DFT results

tetragonal Cu2MnSnS4 (space group No. 121), lattice parameters set to Cu2MnSnSe4 values by RPBE (remark: doubtful) -> DOS within ~0.2 eV of E_F 0.096 states/eV per atom, spin polarisation of the electronic states near the Fermi level 22.16 %
cubic ReZn (space group No. 221), lattice parameters set to MnZn values by GGA-PBE -> second-order elastic constant C44 200.7 GPa, Voigt-Reuss-Hill Poisson ratio ν_VRH 0.387
trigonal ordered Hg0.5Zn0.5S (space group No. 156) by PBE+D4 (remark: doubtful: it includes the strain energy of another functional's geometry) -> heat of formation -0.5 eV atom⁻¹
PdBi2 (space group P31m) by GGA-PBE -> DOS within ~0.2 eV of E_F 0.431 states/eV per atom
empressite (AgTe) by GGA-PBE -> heat of formation 0.0 eV atom⁻¹
orthorhombic ordered Mg0.25Zn0.75O (space group No. 38), -3% uniaxial deformation along [010] by GLLB-SC -> calculated band-gap energy 3.2 eV [lab value: Mg0.25Zn0.75O (alloy, P63mc): band gap = 3.83 eV (film, optical absorption)]
Ge4SSe3 (space group Pm), -1.6% biaxial strain in the (001) plane by rev-vdW-DF2 -> energy difference ΔE with respect to the unstrained lattice 4.113 meV/atom, average in-plane normal stress (+ tensile, − compressive) -1.770 GPa
cubic Eu3Co6Al2 (space group No. 229) by PBE+U -> heat of formation 0.0 eV atom⁻¹
tetragonal TlInSe2 (space group No. 140) by GGA-PBE -> V/N 30 Å³/atom [lab value: volume = 27.90 Å³/atom (diffraction)]
SrMn4As6 (space group P-1) by GGA-PBE -> V/N 19 Å³/atom
monoclinic TaW3S8 (space group No. 8), -2% (100) biaxial strain by LDA -> calculated band-gap energy 0.0 eV
zinc-blende AlN by GGA-PBE -> mean high-frequency relative permittivity 4.584, direction-averaged n(0) 2.141, signed birefringence (n_ε − n_ω) 0.000 [lab value: electronic permittivity = 4.2 (zinc blende); AlN (P63mc): refractive index = 2.1]